Simulation summary

We ran AM05 on a 2D form of ordered GaSe0.5S0.5 and found that its ionization potential is 5.37 eV.
We ran DFT-LDA on the (001) surface of rutile ZnF2 in P42/mnm (6.3 Å film) and found that its ionization potential is 8.11 eV.
We ran GGA-PBE on the (10-10) surface of InN (film thickness 9.2 Å) and found that its ionization potential is 5.21 eV.
When the (010) surface of δ-CsPbI3 in Pnma (9.5 Å film) is calculated with r²SCAN, the ionization potential is 5.88 eV. As measured, CsPbI3 (orthorhombic perovskite, Pnma) has an ionisation energy of 6.25 eV (film, UPS with fitted band onset).
When the (010) surface of NbVO5 in Cm, No. 8 (film thickness 7.4 Å) is calculated with HSE03, the ionization potential is 7.89 eV.
When the (11-20) surface of ordered Ca0.5Ba0.5S in R-3m, No. 166 (film thickness 4.2 Å) is calculated with WC, the ionization potential is 4.49 eV.
We ran GGA-PBE on a film, in (10-10) orientation, of ZnSe (ca. 10 Å thick) and found that its ionization potential is 5.61 eV.
When the (001) surface of GeTe in Pnma, No. 62 (film thickness 6.4 Å) is calculated with DFT-LDA, the ionization potential is 4.99 eV.
When the (11-20) surface of InAlSbAs in P3m1 (19.7 Å film) is calculated with GGA-PBE, the ionization potential is 4.79 eV.
We ran GGA-PBEsol on a film, in (100) orientation, of TaPO5 (slab thickness of about 10 Å, indexed in the ordered cell, O atoms nearest the surface replaced with S) and found that its ionization potential is 6.25 eV.
When the (11-20) surface of ordered Sn0.25Si0.75 in P3m1, No. 156 (film thickness: 6.0 Å, termination: H) is calculated with LAK, the ionization potential is 5.35 eV.
We ran PBE+D3 on a sheet of Sn2GeSe6 in C2/m (1 layer) and found that its ionization potential is 5.80 eV.
When the (001) surface of rock-salt LiH (film thickness 16.1 Å) is calculated with PBEsol+D3(BJ), the ionization potential is 3.87 eV.
We ran GGA-PBE on the (111) surface of Cu2O in Pn-3m, No. 224 (film thickness 9.9 Å) and found that its ionization potential is 4.85 eV. When it is measured, the ionisation energy is 5.54 eV (cuprite, simple cubic, (111) face, 300 K, photoemission with 6 eV laser light).
When a 2D form of ordered PtSe0.25S1.75 in P3m1, No. 156 (3L) is calculated with PBE+D3(BJ) (remark: doubtful), the ionization potential is 5.50 eV.
When the (11-20) surface of GeSi4C in P3m1, No. 156 (film thickness 3.6 Å) is calculated with GGA-PBEsol, the ionization potential is 4.99 eV.